Compound & Symmetry & System & Theory & Calculated band-gap energy [eV] & expt. \\
\hline
orthorhombic Zn$_2$PN$_3$ & Cmc2$_1$ & - & r²SCAN+D3(BJ) & 3.14 & band gap 3.8 eV (powder, 295 K, diffuse reflectance) \\
rhombohedral Al$_3$Co$_4$La & R$\bar{3}$m & at the lattice parameters of LaPt$_4$Al$_3$ & DFT (PBEsol) & 0.00 & - \\
monoclinic CdNbI$_4$ & C2/m & - & HSE06+D3(BJ) & 0.00 & - \\
AuBO2 & Cc & on the lattice of AgBO2 & HSE06 hybrid DFT & 1.70 & - \\
trigonal Pt$_2$SnS$_4$Se$_2$ & P3m1 & +3% strain along the [1$\bar{1}$00] axis, no transverse cell relaxation & DD-PBE0 & 0.71 & - \\
rhombohedral Zr$_3$Se$_2$S & R32 & - & HSE06 hybrid DFT & 0.00 & - \\
rhombohedral Al$_4$HgAs$_4$Se & R3m & - & r²SCAN0 & 2.81 & - \\
cubic germanium diphosphide (GeP$_2$) & Pa$\bar{3}$ & under an applied pressure of 4 GPa & LDA+SOC & 0.00 & - \\
InB3N4 & P-43m & +2% biaxial strain in the (111) plane & RS-DDH & 4.66 & - \\
tetragonal In$_3$BSb$_4$ & I$\bar{4}$2m & - & PBE0-1/3 & 1.59 & - \\
rhombohedral Al$_7$AsSb$_6$ & R3m & - & HSE06 hybrid DFT & 1.07 & - \\
monoclinic HSbS$_2$ & C2/m & +2.4% (010) biaxial strain & HSE06+D3(BJ) & 1.92 & - \\